Simulation summary

DFT (PBE) run on Al4PAs3 (Amm2) finished: static dielectric constant = 11.3
DFT (PBE) run on hexagonal La2O3 (P-3m1), +2% uniaxial strain along [0001] finished: static dielectric constant = 31.9 [lab value: unstrained La2O3 (P-3m1): static permittivity 30 (approximate value)]
DFT (PBEsol) run on zinc-blende BP (F-43m), +2.4% biaxial strain in the (110) plane, other dimensions held finished: static dielectric constant = 9.4 [lab value: unstrained BP (cubic, F-43m): static permittivity 11 (298 K)]
PBE+D3(BJ) run on Se2S (C2), -2% biaxial strain in the (001) plane (remark: doubtful) finished: static dielectric constant = 18.1
DFT (PBE) run on Rb2PtS2 (Immm), -3.6% uniaxial strain along [100] finished: static dielectric constant = 9.3
DFT (r2SCAN) run on CdZn3S3Se (Cm) finished: static dielectric constant = 8.9
DFT (PBEsol) run on normal spinel Mg2SnO4 (Fd-3m) finished: static dielectric constant = 9.7 [lab value: Mg2SnO4 (alloy, Fd-3m): static permittivity 7.6 (microwave cavity)]
PBE+D3 run on rock-salt SrTe (Fm-3m) finished: static dielectric constant = 11.6
PBE+D3(BJ) run on ordered Mg0.5Zn0.5Cl2 (P2/m) finished: static dielectric constant = 7.3
DFT (PBE) run on ordered Cd0.5Zn0.5Se (Pmn21) (remark: doubtful) finished: static dielectric constant = 11.5
DFT (PBE) run on Sr2CaO3 (P-3m1) finished: static dielectric constant = 19.5
DFT (PBE) run on tetragonal SrHfO3 (I4/mcm), +2.25% uniaxial strain along [100], other dimensions held finished: static dielectric constant = 53.6 [lab value: unstrained SrHfO3 (Pnma): static permittivity 28 (single crystal)]
DFT (PBEsol) run on ordered In0.5Al0.5N (P3m1), -1% uniaxial strain along [0001] (remark: doubtful) finished: static dielectric constant = 10.8
PBE+D3(BJ) run on WMoS3Se (P3m1), +2% biaxial strain in the (0001) plane finished: static dielectric constant = 13.1
DFT (PBEsol) run on rock-salt AgCl, -1.5% uniaxial strain along [110] finished: static dielectric constant = 12.2 [lab value: unstrained AgCl (rock salt (B1), Fm-3m): static permittivity 12.3 (at 1 MHz)]
DFT (PBEsol) run on ZrO2 (P42/nmc), +3% uniaxial strain along [110] (remark: doubtful) finished: static dielectric constant = 82.5 [lab value: unstrained ZrO2 (tetragonal, P42/nmc): static permittivity 26 (ceramic, 298 K, at 100 kHz)]